Calculated properties

PaMnGe (Pnma, #62)
functional: r2SCAN
remark: the magnetic order is undecided
maximum magnetic moment on an individual atom: 3.24 Bohr magnetons
magnetization: 0.41 T
abs((N_↑ − N_↓)/(N_↑ + N_↓)) at E_F: 94 %
energy of the lowest non-ferromagnetic order relative to the ferromagnetic state: 3.7 meV per magnetic atom

MgHg2Cd8RuS12 (P1, #1)
functional: r2SCAN+rVV10
maximum magnetic moment on an individual atom: 2.45 Bohr magnetons
magnetization: 0.00 T
energy of the lowest non-ferromagnetic order relative to the ferromagnetic state: -10 meV per magnetic atom

Co2AlB2 (Cmmm, #65)
functional: r2SCAN
maximum magnetic moment on an individual atom: 0.54 Bohr magnetons
magnetization: 0.00 T
abs((N_↑ − N_↓)/(N_↑ + N_↓)) at E_F: 0.00 %
energy of the lowest non-ferromagnetic order relative to the ferromagnetic state: -7 meV per magnetic atom

Mg32CrV7O40 (P2/m, #10)
functional: r2SCANh
remark: the magnetic order is undecided
maximum magnetic moment on an individual atom: 3.14 Bohr magnetons
magnetization: 0.02 T
energy of the lowest non-ferromagnetic order relative to the ferromagnetic state: -42 meV per magnetic atom

V2CN (P63/mmc, #194)
functional: r2SCAN
remark: the magnetic order is undecided
maximum magnetic moment on an individual atom: 0.63 Bohr magnetons
magnetization: 0.24 T
abs((N_↑ − N_↓)/(N_↑ + N_↓)) at E_F: 21 %
energy of the lowest non-ferromagnetic order relative to the ferromagnetic state: 2 meV per magnetic atom

Hg10Zn6TcO17(OH) (P1)
functional: r2SCAN
remark: the magnetic order is undecided
maximum magnetic moment on an individual atom: 1.66 Bohr magnetons
magnetization: 0.00 T
abs((N_↑ − N_↓)/(N_↑ + N_↓)) at E_F: 0.00 %
energy of the lowest non-ferromagnetic order relative to the ferromagnetic state: -1 meV per magnetic atom

V13O33 (Cm)
functional: r2SCAN+U
remark: the magnetic order is undecided
maximum magnetic moment on an individual atom: 0.63 Bohr magnetons
magnetization: 0.02 T
energy of the lowest non-ferromagnetic order relative to the ferromagnetic state: 0.0 meV per magnetic atom

RbNiVO4 (R-3, #148)
functional: r2SCAN+U
maximum magnetic moment on an individual atom: 1.69 Bohr magnetons
magnetization: 0.00 T
energy of the lowest non-ferromagnetic order relative to the ferromagnetic state: -24 meV per magnetic atom

K3MoO5 (P63mc)
functional: r2SCAN+U
maximum magnetic moment on an individual atom: 0.88 Bohr magnetons
magnetization: 0.00 T
energy of the lowest non-ferromagnetic order relative to the ferromagnetic state: -93 meV per magnetic atom

CoMnSnF6 (R3)
functional: HSE06
maximum magnetic moment on an individual atom: 4.20 Bohr magnetons
magnetization: 0.17 T
energy of the lowest non-ferromagnetic order relative to the ferromagnetic state: -31 meV per magnetic atom

Ta4Co3Au2 (I4/mcm, #140)
functional: r2SCAN
remark: the magnetic order is undecided
maximum magnetic moment on an individual atom: 0.96 Bohr magnetons
magnetization: 0.00 T
abs((N_↑ − N_↓)/(N_↑ + N_↓)) at E_F: 0.00 %

TiVO4 (I41md, #109)
functional: r2SCAN+U
remark: the magnetic order is undecided
maximum magnetic moment on an individual atom: 0.82 Bohr magnetons
magnetization: 0.19 T
energy of the lowest non-ferromagnetic order relative to the ferromagnetic state: 0.7 meV per magnetic atom

Fe3Si (Fm-3m)
functional: r2SCAN
maximum magnetic moment on an individual atom: 2.65 Bohr magnetons
magnetization: 1.72 T
abs((N_↑ − N_↓)/(N_↑ + N_↓)) at E_F: 40 %
energy of the lowest non-ferromagnetic order relative to the ferromagnetic state: 80 meV per magnetic atom
experiment: ordered moment 2.4 μB (for Fe), saturation magnetisation 1.24 T

Pd2VO6 (P42/mnm, #136)
functional: r2SCAN
maximum magnetic moment on an individual atom: 0.57 Bohr magnetons
magnetization: 0.00 T
energy of the lowest non-ferromagnetic order relative to the ferromagnetic state: -22 meV per magnetic atom

Mn7Ni2Al7 (P4/mmm)
functional: r2SCAN
remark: the magnetic order is undecided
maximum magnetic moment on an individual atom: 3.78 Bohr magnetons
magnetization: 0.12 T
abs((N_↑ − N_↓)/(N_↑ + N_↓)) at E_F: 6 %
energy of the lowest non-ferromagnetic order relative to the ferromagnetic state: -95 meV per magnetic atom

Ag16Hg7PdGe8S32 (P1, #1)
functional: r2SCANh
maximum magnetic moment on an individual atom: 0.87 Bohr magnetons
magnetization: 0.02 T

Fe2Be (I4/mcm, #140)
functional: r2SCAN
maximum magnetic moment on an individual atom: 2.67 Bohr magnetons
magnetization: 1.87 T
abs((N_↑ − N_↓)/(N_↑ + N_↓)) at E_F: 34 %
energy of the lowest non-ferromagnetic order relative to the ferromagnetic state: 177 meV per magnetic atom

Ni5OF8 (P-1)
functional: r2SCAN+U
maximum magnetic moment on an individual atom: 1.75 Bohr magnetons
magnetization: 0.00 T
energy of the lowest non-ferromagnetic order relative to the ferromagnetic state: -16.2 meV per magnetic atom

Ni27MnO28 (C2/m, #12)
functional: r2SCANh
remark: the magnetic order is undecided
maximum magnetic moment on an individual atom: 4.16 Bohr magnetons
magnetization: 0.07 T
energy of the lowest non-ferromagnetic order relative to the ferromagnetic state: -118 meV per magnetic atom

hcp Ho
functional: r2SCAN
remark: 4f moments left out; the magnetic order is undecided
maximum magnetic moment on an individual atom: 0.34 Bohr magnetons
magnetization: 0.22 T
abs((N_↑ − N_↓)/(N_↑ + N_↓)) at E_F: 1 %
energy of the lowest non-ferromagnetic order relative to the ferromagnetic state: 3.6 meV per magnetic atom
experiment: ordered moment 9.7 μB (for Ho, neutron diffraction), saturation magnetisation 3.869 T (extrapolated to 0 K)

MnW5Se12 (P-62m, #189)
functional: r2SCAN+rVV10
remark: the magnetic order is undecided
maximum magnetic moment on an individual atom: 2.39 Bohr magnetons
magnetization: 0.03 T
abs((N_↑ − N_↓)/(N_↑ + N_↓)) at E_F: 100 %
energy of the lowest non-ferromagnetic order relative to the ferromagnetic state: 0.7 meV per magnetic atom

NiCu4C4 (P-3m1, #164)
functional: r2SCAN
remark: the magnetic order is undecided
maximum magnetic moment on an individual atom: 0.33 Bohr magnetons
magnetization: 0.03 T
abs((N_↑ − N_↓)/(N_↑ + N_↓)) at E_F: 10 %
energy of the lowest non-ferromagnetic order relative to the ferromagnetic state: 0.0 meV per magnetic atom

FeMoO4 (P2/c)
functional: r2SCAN+U
maximum magnetic moment on an individual atom: 3.40 Bohr magnetons
magnetization: 0.00 T
energy of the lowest non-ferromagnetic order relative to the ferromagnetic state: -9.2 meV per magnetic atom

Ca2MgMn2(CN2)5 (C2/m, #12)
functional: r2SCANh
maximum magnetic moment on an individual atom: 4.26 Bohr magnetons
magnetization: 0.00 T
energy of the lowest non-ferromagnetic order relative to the ferromagnetic state: -23 meV per magnetic atom

Ti4Sb7Se17 (P1, #1)
functional: r2SCAN+D4
remark: the magnetic order is undecided
maximum magnetic moment on an individual atom: 0.32 Bohr magnetons
magnetization: 0.00 T
abs((N_↑ − N_↓)/(N_↑ + N_↓)) at E_F: 0.00 %
energy of the lowest non-ferromagnetic order relative to the ferromagnetic state: -3 meV per magnetic atom

Li2PuGe2 (I4/mmm, #139)
functional: r2SCAN
maximum magnetic moment on an individual atom: 5.05 Bohr magnetons
magnetization: 0.00 T
abs((N_↑ − N_↓)/(N_↑ + N_↓)) at E_F: 0.00 %
energy of the lowest non-ferromagnetic order relative to the ferromagnetic state: -50 meV per magnetic atom

MgVO2 (R-3m, #166)
functional: r2SCAN+U
maximum magnetic moment on an individual atom: 2.18 Bohr magnetons
magnetization: 0.00 T
energy of the lowest non-ferromagnetic order relative to the ferromagnetic state: -257 meV per magnetic atom

Cu4CdFeIn2Te8 (P-4, #81)
functional: r2SCAN
remark: the magnetic order is undecided
maximum magnetic moment on an individual atom: 3.49 Bohr magnetons
magnetization: 0.10 T
abs((N_↑ − N_↓)/(N_↑ + N_↓)) at E_F: 65 %
energy of the lowest non-ferromagnetic order relative to the ferromagnetic state: 4 meV per magnetic atom

TaMnAl6 (P4/mmm, #123)
functional: r2SCAN
maximum magnetic moment on an individual atom: 2.42 Bohr magnetons
magnetization: 0.18 T
abs((N_↑ − N_↓)/(N_↑ + N_↓)) at E_F: 52 %
energy of the lowest non-ferromagnetic order relative to the ferromagnetic state: 14 meV per magnetic atom

Cu3Mo2O9 (Pnma, #62)
functional: r2SCAN
maximum magnetic moment on an individual atom: 0.68 Bohr magnetons
magnetization: 0.00 T
energy of the lowest non-ferromagnetic order relative to the ferromagnetic state: -17 meV per magnetic atom
experiment: ordered moment 0.74 μB (for Cu, the largest of the copper sites' moments, at 1.6 K, by neutron diffraction, on a powder)

Zn7CrTa16O48 (Cmmm, #65)
functional: r2SCANh
remark: the magnetic order is undecided
maximum magnetic moment on an individual atom: 3.05 Bohr magnetons
magnetization: 0.06 T

U3Hf6P10 (P1, #1)
functional: r2SCAN
maximum magnetic moment on an individual atom: 2.01 Bohr magnetons
magnetization: 0.00 T
abs((N_↑ − N_↓)/(N_↑ + N_↓)) at E_F: 0.00 %
energy of the lowest non-ferromagnetic order relative to the ferromagnetic state: -7.7 meV per magnetic atom